Task: estimate the HSE result for orthorhombic CsNa2O6RbZr2 (Amm2, No. 38).
Answer: bulk modulus 55 GPa

Task: estimate the LDA result for tetragonal Ag2Cu2In2TiZr (P-4m2, No. 115) (on the lattice of ZrTiPd2Cu2In2).
Answer: density of states within about 0.2 eV of the Fermi level 0.428 states/eV per atom

Task: estimate the GGA-PBEsol result for orthorhombic CdSeTeZn (Pmm2, No. 25) (+2% biaxial strain in the (001) plane).
Answer: energy relative to the unstrained cell 3.375 meV/atom and mean in-plane stress, positive in tension 1.021 GPa

Task: estimate the HSE result for Hf3Rh (Fm-3m) (on the lattice of Nb3Rh).
Answer: lowest optical phonon at the zone centre (negative if imaginary) 132.1 cm⁻¹

Task: estimate the MVS result for monoclinic CN2Rb2 (C2/m, No. 12).
Answer: computed smallest direct gap 3.943 eV

Q: What does GGA-PBEsol give for tetragonal Al2Se4Sr (I422, No. 97)?
A: The static permittivity is 10.5.

Task: estimate the LDA result for tetragonal Al2Co3Ge (P4/mmm, No. 123).
Answer: density of states within about 0.2 eV of the Fermi level 0.584 states/eV per atom, spin polarisation near the Fermi level 24.24 % and largest spin moment on one atom 0.439 μB

Task: estimate the SevenNet-0 (machine-learned potential) result for Sc2LiCuO4 (R-3m) (1 + 1 superlattice).
Answer: elastic constant C11 196.0 GPa, elastic constant C12 72.04 GPa, elastic constant C13 70.81 GPa, elastic constant C33 288.1 GPa and elastic constant C44 -6.61 GPa

Task: estimate the DD-RSH-CAM result for orthorhombic F5InSn (Immm, No. 71) (-1.5% biaxial strain in the (001) plane).
Answer: computed band gap 4.69 eV

Q: What does LDA give for orthorhombic HfS4Ti (Imma, No. 74)?
A: The bulk modulus is 54 GPa.

Task: estimate the vdW-DF2 result for cubic F6K2Pt (Fm-3m, No. 225).
Answer: mean electron mass 1.92 m_e

Q: What does BEEF-vdW give for trigonal Au4Bi3Ge4Sb (P3m1, No. 156)?
A: The energy of formation is 0.11 eV/atom.

Q: What does MACE-MPA-0 (machine-learned potential) give for monoclinic N3Ti2V2 (C2/m, No. 12)?
A: The volume is 10.1 Å³/atom.

Q: What does r²SCAN give for rhombohedral BaFNSr (R3m, No. 160)?
A: The volume is 20.7 Å³/atom.

Task: estimate the GGA-PBEsol result for tetragonal MgSe (P4_2/mnm, No. 136) (remark: without LO-TO splitting).
Answer: top optical phonon 310 cm-1

Experimentally, CeHg (Pm-3m) has a volume of 27.61 Å³/atom (diffraction).
Q: What does GGA-PBEsol give for CeHg (Pm-3m)?
A: The volume is 26.3 Å³/atom.

Task: estimate the TM result for monoclinic K3Sc3SeTe5 (Cm, No. 8).
Answer: hole mass (harmonic mean over directions) 0.319 m_e and energy of mixing from KScSe2 and KScTe2 in the R-3m structure 8.266 meV/atom

Q: What does GGA-PBEsol give for tetragonal CuOSeY (P4/nmm, No. 129) (at 2.5 GPa)?
A: The static permittivity is 17.8.

Task: estimate the HSE result for trigonal HfO6Sn2 (P-31m, No. 162) (-1.2% uniaxial strain along [0001]).
Answer: computed smallest direct gap 4.817 eV, energy relative to the unstrained cell 0.904 meV/atom and uniaxial stress, positive in tension -1.987 GPa

In experiments on In0.75Ga0.25P (P63mc), the band gap is 1.6 eV (nanostructure, 10 K, photoluminescence assigned to band-to-band emission).
Task: estimate the r²SCAN result for orthorhombic GaIn3P4 (Pmm2, No. 25).
Answer: computed smallest direct gap 1.180 eV

Q: What does HSE give for orthorhombic AlCu2Ru (Pmmm, No. 47)?
A: The computed band gap is 0.00 eV.

Q: What does optB88-vdW give for hexagonal Li5Pd (P-62m, No. 189)?
A: The energy of formation is -0.23 eV/atom.

Q: What does GGA-PBEsol give for tetragonal AuCa2Mg (P4/mmm, No. 123) (remark: without LO-TO splitting)?
A: The top optical phonon is 258 cm-1.

Q: What does LDA give for tetragonal In6Pt (P4/mmm, No. 123) (remark: doubtful)?
A: The density of states within about 0.2 eV of the Fermi level is 0.495 states/eV per atom.